First-principles data

[HSE06] IrSn₂ (space group Fm3̄m), -0.8% biaxial strain in the (001) plane: density of states N(E) averaged over approximately EF ± 0.2 eV = 0.344 states/eV per atom, mean carrier speed at the Fermi energy = 8.988 10⁵ m/s
[r²SCAN] Na₂AuGaF₆ (space group C2/m), +0.5% biaxial strain in the (100) plane (remark: doubtful): mh* (harmonic average over directions) = 5.078 m₀
[HSE06+D3] GaSCl (space group Amm2): atomic volume = 28.1 Å3/atom
[TM] LuIrAl (space group P-62m), -3.6% biaxial strain in the (0001) plane: atomic volume = 17.7 Å3/atom
[evGW0@r2SCAN] Rb₂PbHfSe₄ (space group P1): computed bandgap = 2.06 eV
[GLLB-SC] 2H-ScCuO2 (space group P63/mmc), -0.75% uniaxial strain along [0001]: conduction-band effective mass = 0.76 m₀
[RPA@r2SCAN] HfTe₂ (space group P6₃/mmc): formation enthalpy = -0.80 eV atom⁻¹
[r²SCAN] SrCaAu₂Ga₂ (space group P3̄m1): formation enthalpy = -0.73 eV atom⁻¹
[vdW-DF3-opt1] Ta₂O₅ (space group Cmmm), +5.4% shear strain between [001] and [100]: computed direct band gap = 2.690 eV [experiment: unstrained Ta2O5 (Amm2): band gap 4.0 eV (powder, diffuse reflectance)]
[r²SCAN] Mg₃MnN₂O (space group P4/mmm): elastic tensor component C13 = 69.91 GPa, elastic tensor component C33 = 315.7 GPa, elastic tensor component C44 = 96.39 GPa, maximum local spin moment = 2.998 Bohr magnetons, νH = 0.207, longitudinal sound speed in the polycrystalline material = 8.316 km s⁻¹
[PBEsol+U+D4] Mg₂SrUO₆ (space group R3̄): G_VRH = 55.47 GPa, Young's modulus (Voigt–Reuss–Hill average) = 145.2 GPa, elastic tensor component C11 = 204.9 GPa, elastic tensor component C12 = 83.72 GPa, elastic tensor component C13 = 81.35 GPa
[TASK] RbVS₂ (space group R3̄m): net magnetic moment μ = 0.50 μ_B/atom